First-principles data

formula, space group, case, functional, remark, result, measured
Sc2IrNi3, R-3m, -, r²SCAN, -, bulk resistivity at room temperature 31.4 μΩ·cm, -
orthorhombic AlBN2, Pmc21, -3.6% biaxial strain parallel to (100), HSE, -, calculated band gap E_g 5.82 eV, -
rhombohedral RbRhSe2, R3m, -, PBEsol+DMFT, -, long-time d-shell moment in the paramagnet (maximum over sites) 0.000 Bohr magnetons; highest instantaneous on-site magnetic moment of the d electrons 1.167 Bohr magnetons, -
cubic RuAu3, Pm-3m, -, PET-OMat-S (machine-learned potential), -, E_form 0.41 eV per atom, -
monoclinic Ba2AuIn3, Cm, -, r²SCAN, -, mean atomic volume 31.1 Å³ per atom, -
tetragonal Pb5S2Se3, I4/mmm, +3% biaxial strain parallel to (001), WC, -, calculated min. direct gap 0.391 eV, -
In2Ga2AlP5, R3m, -, GGA-PBEsol, -, calculated min. direct gap 0.868 eV, -
triclinic Pd3Nb2O8, P-1, -, HSE, doubtful, electron band mass 1.80 m_0, -
rhombohedral Cl, R-3m, -, HSE06+D3, doubtful: two programs disagree under rVV10, calculated band gap E_g 3.64 eV, -
BaSiF6, R-3m, +3% uniaxial strain along [0001], HISS, -, calculated min. direct gap 11.24 eV; strain energy per atom 3.588 meV per atom; applied uniaxial stress (σ > 0 for tension) 2.724 GPa, -
tetragonal CsAgPo, P4/nmm, -, HSE, -, mean atomic volume 38.9 Å³ per atom, -
RbK2LaCl6, R3, +3% uniaxial strain along [0001], rSCAN, -, calculated min. direct gap 5.274 eV, -
Cu4Zn2Si2SeS7, Pm, -, r2SCAN+rVV10+SOC, doubtful, hole effective mass (harmonic mean over directions) 0.790 m_0, -
Zn5S3Te2, R3m, -, r²SCAN, -, "softest optical mode frequency at q = 0 (negative if unstable) 35.09 cm-1; κ_l,avg (300 K) 8.236 W/(m·K); 300 K lattice thermal conductivity (LTC) transverse to the c axis 9.389 W/(m·K); directionally averaged lattice thermal conductivity at 300 K without isotope scattering 8.488 W/(m·K)", -
alpha-GeS, -, uniaxial strain ∥ [001]: -0.8%, r2SCAN+rVV10, -, mean atomic volume 21.0 Å³ per atom, unstrained GeS (Pnma): volume 20.48 Å³/atom (diffraction)
monoclinic InAl4As2Sb3, Cm, -, r2SCAN+rVV10, -, calculated band gap E_g 1.14 eV, -
In3Al2As5, I-4m2, on the lattice of In3Al2P5, PBEsol+D3, -, calculated band gap E_g 0.94 eV, -
tetragonal SrCuPtGa2, I-4m2, -, GGA-PBEsol, -, basal-plane resistivity scaling figure of merit (ρ_0λ) 10.00 10⁻¹⁶ Ω m²; ρλ figure of merit for c-axis transport 17.08 10⁻¹⁶ Ω m²; Poisson's ratio (Voigt–Reuss–Hill average) 0.407; v_L (polycrystal) 3.363 km/s; polycrystalline transverse sound velocity 1.331 km/s; Debye temperature from elastic constants 167.9 K, -
hexagonal WMoC2, P-6, -, GGA-PBEsol, -, E_form 0.07 eV per atom, -
tetragonal CaIrAl3, I4mm, -, GGA-PBEsol, -, bulk resistivity at room temperature 22.7 μΩ·cm, -
orthorhombic Rb2K3AgO2Te, Pmm2, -, RS-DDH, -, calculated band gap E_g 3.66 eV, -
YNbO4, I41/amd, -, r²SCAN, -, hole effective mass (harmonic mean over directions) 1.539 m_0, -
rhombohedral BeCd3TeSe3, R3m, -, GGA-PBEsol, -, E_form -0.52 eV per atom, -
hexagonal IrPb, P63/mmc, -, AM05, -, mean atomic volume 20.5 Å³ per atom, volume 19.21 Å³/atom (diffraction)